First-principles data

When tetragonal indium(III) sulfide is calculated with r²SCAN+rVV10, the volume is 23.7 Å³ per atom. In the lab, it shows a volume of 23.49 Å³/atom (293 K, diffraction).

When La2Ni2Te (P-6m2) is calculated with PBEsol, the ratio of the highest to the lowest resistivity by direction is 2.83, the phonon-limited resistivity at 300 K along the best direction is 88.20 μΩ cm and the resistivity at 300 K of a square wire 8 nm wide is 103.3 μΩ cm.

When MgAuSb (F-43m) is calculated with r2SCAN, the phonon-limited resistivity at 300 K along the best direction in r2SCAN is 26.98 μΩ cm, the ratio of the highest to the lowest resistivity by direction in r2SCAN is 1, the phonon-limited resistivity at 77 K by Ziman's formula in r2SCAN is 5.14 μΩ cm, the rise of the phonon-limited resistivity with temperature at 300 K in r2SCAN is 0.35 % per K, the Drude lifetime of the electrons at 300 K in r2SCAN is 29.0 fs and the plasma energy in r2SCAN is 2.50 eV.

We ran PBEsol on thorium oxytelluride (P4/nmm) and found that its density is 9.89 g/cm³ and its states at Fermi level is 0.01 per eV per atom. Measurements on it find a density of 9.72 g/cm³ (PbFCl type, X-ray density, X-ray diffraction).

We ran r2SCAN on NbIO6 (R-3) and found that its density is 5.28 g/cm³, its energy above competing phases is 39 meV/atom and its cohesive energy is 4.42 eV/atom.

We ran r²SCAN+rVV10 on MgIn2Te4 (I-4) and found that its density is 5.15 g/cm³, its energy above competing phases is -17 meV/atom and its cohesive energy is 3.05 eV/atom. In the lab, MgIn2Te4 (β-Cu2HgI4 type, I-42m) shows a density of 5.39 g/cm³.

When MgIBr (R3m) is calculated with phonons at Γ and the response to a field (r²SCAN+rVV10), the static permittivity, as AMSET was given it is 6.7 and the polar phonon's effective energy is 34 meV.

We ran isotropic Eliashberg theory in PBEsol on Li3Cu2Be (C2/m) and found that its superconducting temperature by isotropic Eliashberg theory is 0.4 K.